Simulation summary

* FeRh3 (P63/mmc): r²SCAN average volume per atom 13.5 Å^3/atom
* Rb2KIrO6 (I4/m): r²SCAN average volume per atom 17.3 Å^3/atom
* K2NiP2 (Cmcm): r²SCAN average volume per atom 23.0 Å^3/atom; vs measured: volume = 24.76 Å³/atom (diffraction)
* Pt5Cs10C18Cl30 (P-3m1), without spin polarization: r²SCAN+rVV10 average volume per atom 24.0 Å^3/atom